* Ga2YZn2 (space group No. 139): DFT-r2SCAN (remark: metallic, and in good metals electrons carry most of the heat) κ_e at 300 K (Wiedemann–Franz, PBEsol) 51 W/m-K, Pugh's ratio B/G 1.55, longitudinal wave velocity 4.96 km/s, v_t 2.92 km/s, average sound speed v_avg 3.24 km/s, T_D 369 K, glass limit of κ_lat 0.88 W/m-K
* pyrite-type Bi2Pt: r2SCAN+rVV10 (remark: metallic, and in good metals electrons carry most of the heat) electronic thermal conductivity at 300 K from the Wiedemann–Franz law (r2SCAN) 33 W/m-K, Pugh's ratio B/G 2.80, longitudinal wave velocity 3.29 km/s, v_t 1.62 km/s, average sound speed v_avg 1.82 km/s, T_D 184 K, glass limit of κ_lat 0.42 W/m-K [observed: Debye temperature = 199 K (cubic beta phase, single crystal, calorimetric, relaxation calorimetry)]